Simulation summary

AlGa4NP4 (space group R3m, no. 160), -1.5% biaxial strain in the (0001) plane
functional: GFN1-xTB (tight binding)
volume: 20 Å³/atom

MnP-type palladium monosilicide (space group Pnma, no. 62), +0.75% uniaxial strain along [010]
functional: r2SCAN meta-GGA
volume: 15 Å³/atom
experiment: unstrained PdSi (Pnma): volume 14.65 Å³/atom (diffraction)

BaSrTiSe4 (space group P21/m, no. 11)
functional: DFT (PBEsol)
volume: 29 Å³/atom

Mg3HfTi2Ag6 (space group Cmmm), -1% uniaxial strain along [100]
functional: r2SCAN meta-GGA
volume: 18 Å³/atom

tantala (space group C2/m, no. 12), +1.2% uniaxial strain along [100]
functional: DFT (PBEsol)
volume: 18 Å³/atom
experiment: unstrained Ta2O5 (Pmmm): volume 12.73 Å³/atom (diffraction)

manganese sesquioxide (space group R-3, no. 148), -1% biaxial strain in the (0001) plane
functional: DFT (PBEsol)
volume: 10 Å³/atom
experiment: unstrained Mn2O3 (R-3): volume 9.87 Å³/atom (diffraction)

Cd2Zn3S2Te3 (space group R3m, no. 160), -2% biaxial strain in the (0001) plane
functional: DFT (PBEsol)
volume: 26 Å³/atom

Pt5S8Se2 (space group P-3m1, no. 164), +1% uniaxial strain along [1-100]
functional: HSE06+D3
volume: 19 Å³/atom

CdAt2 (space group I-42d, no. 122)
functional: r2SCAN meta-GGA
volume: 46 Å³/atom

YMgAsO (space group P4/nmm, no. 129)
functional: MACE-MPA-0 (machine-learned potential)
volume: 18 Å³/atom

NiCuH6 (space group R-3, no. 148)
functional: DFT (PBEsol)
volume: 6 Å³/atom

Mg3Cd2ZnS6 (space group P-4m2, no. 115)
functional: DFT-LDA
volume: 22 Å³/atom

Cr2Ti3Hf2N7 (space group R3m, no. 160)
functional: PET-OMat-S (machine-learned potential)
volume: 10 Å³/atom

La2Y3LuO9 (space group P3m1), +0.8% biaxial strain in the (10-10) plane
functional: DFT (PBEsol)
volume: 14 Å³/atom

CoPt3Ni12 (space group P4/mmm)
functional: EAM (force field)
volume: 11 Å³/atom

PbGe3Te4 (space group R3m, no. 160)
functional: HSE06 hybrid DFT
volume: 30 Å³/atom